DFT results

Crystal & Space group & System & Theory & Volume [Å³/atom] & lab value \\
\hline
Ta5As4 & I4/m, No. 87 & - & AM05 & 18.1 & volume = 18.29 Å³/atom (diffraction) \\
ordered Mg0.5Zn0.5O & P3m1, No. 156 & - & SevenNet-0 (machine-learned potential) & 12.4 & - \\
W4MoN5 & Cm & at 8 GPa & CHGNet 0.3.0 (machine-learned potential) & 10.1 & - \\
CdI2-type TiTe2 & - & (0001) plane strained biaxially by -2.4% & rev-vdW-DF2 & 25.7 & unstrained TiTe2 (P-3m1): volume = 26.76 Å³/atom (diffraction) \\
SnO & Pmn2_1, No. 31 & +2% uniaxial strain parallel to [001] & PBE+D3(BJ) & 18.9 & unstrained SnO (P4/nmm): volume = 17.46 Å³/atom (diffraction) \\
ordered In0.2Ga0.6Al0.2N & Cm, No. 8 & +3% uniaxial strain parallel to [100] & GGA-PBE & 12.5 & - \\
ordered ZnSn0.5Si0.5O3 & R3, No. 146 & (11-20) plane strained biaxially by +3% & GGA-PBEsol & 10.2 & - \\
hcp Au & P6_3/mmc, No. 194 & - & DFT-LDA & 16.7 & volume = 17.77 Å³/atom (diffraction) \\